Calculated properties

When the (110) surface of Cs2NaFeF6 (Fm-3m) (12.3 Å film) is calculated with LDA+U, the largest on-site spin moment is 4.246 μ_B.
When substitutional Bi on the Ge site ($\mathrm{Bi_{Ge}}$) in hafnium germanate (HfGeO$_4$) (No. 65) (1/4 substitution) is calculated with DFT (PBE) (remark: doubtful), the total magnetization of the cell is 0.259 μ_B and the largest on-site spin moment is 0.052 μ_B.
As measured, bulk Si3N4 (amorphous) has a band gap of 5.0 eV (stoichiometric). We ran HSE06@PBE on beta-silicon nitride (0001) (5.9 Å thin film) and found that its theoretical E$_{gap}$ is 3.6 eV.
When Zn$_3$Ge (No. 139) is calculated with DFT (PBEsol), the electronic density of states near the Fermi level (within about 0.2 eV) is 0.339 states/eV per atom and the average v$_F$ is 12.55 10⁵ m/s.
When MgZn$_4$S$_5$ (No. 160) is calculated with PBE+D4, the hole effective mass (harmonic mean over directions) is 0.460 mₑ.
When Mg$_3$NiO$_4$ (No. 221) is calculated with DFT (PBEsol) (remark: not the ground state; doubtful), the largest on-site spin moment is 0.311 μ_B.
As measured, In2O3 (Ia-3) has an electron affinity of 4.45 eV. We ran revPBE on the (0001) surface of corundum-type In2O3 (R-3c) (7.3 Å film) and found that its E$_{vac}$ − E$_{CBM}$ is 4.8 eV.
We ran SevenNet-0+D3(BJ) (machine-learned potential) on a 2D form of Bi$_2$Sb$_2$Se$_3$Te$_3$ (No. 8) (2-layer-thick film) and found that its energy of cleavage is 0.5 J/m^2.
When Ti2NbVO8 (C222) is calculated with DFT (PBE), the magnetic moment is 0.2 Bohr magnetons per atom.
When substitutional Ta on the Hf site ($\mathrm{Ta_{Hf}}$) (site 1 of 2) in Hf$_2$Si$_3$C$_5$ (No. 8) (1/6 substitution) is calculated with AM05 (remark: doubtful: the moment doesn't fit the electron count, so bands are partly filled on this k-mesh), the total magnetization of the cell is 0.748 μ_B and the largest on-site spin moment is 0.178 μ_B.
In experiments on GaTe0.5Se0.5 (alloy, monoclinic, C2/m), the band gap is 1.8 eV (nanostructure, photoluminescence). We ran r2SCAN meta-GGA on a 2D form of Ga$_2$TeSe (No. 8) (1 monolayer) and found that its theoretical lowest direct bandgap is 1.940 eV.
When a (110) thin film of VPtSi (ca. 8 Å thick, in the ordered crystal's own setting) is calculated with DFT (PBEsol), the magnetic moment is 0.3 Bohr magnetons per atom.
We ran DFT (PBEsol) on the (11-20) surface of Sn2GePb (P3m1) (9.0 Å film) and found that its ⟨d$_{NN}$⟩ is 2.804 Å, its slab thickness between the outermost nuclei is 6.495 Å and its minimum atomic pair distance r$_{min}$ is 2.692 Å.
We ran DFT (PBEsol) on a neutral Re vacancy ($\mathrm{V_{Re}}$) in NbReSi (No. 157) (27-atom host supercell) and found that its average displacement of first-nearest-neighbor atoms away from the defect site is -0.178 Å and its maximum change in position of a host atom is 0.369 Å.
When Mg$_6$Zn$_2$BN (No. 123) is calculated with DFT (PBEsol), the electronic density of states near the Fermi level (within about 0.4 eV) is 0.381 states/eV per atom.
When substitutional Ga on the Si site ($\mathrm{Ga_{Si}}$) in zinc silicon nitride (ZnSiN$_2$) (No. 160) (1/7 substitution) is calculated with DFT-LDA (remark: doubtful: it includes the strain energy of another functional's geometry), the energy of substitution is 1.0 eV.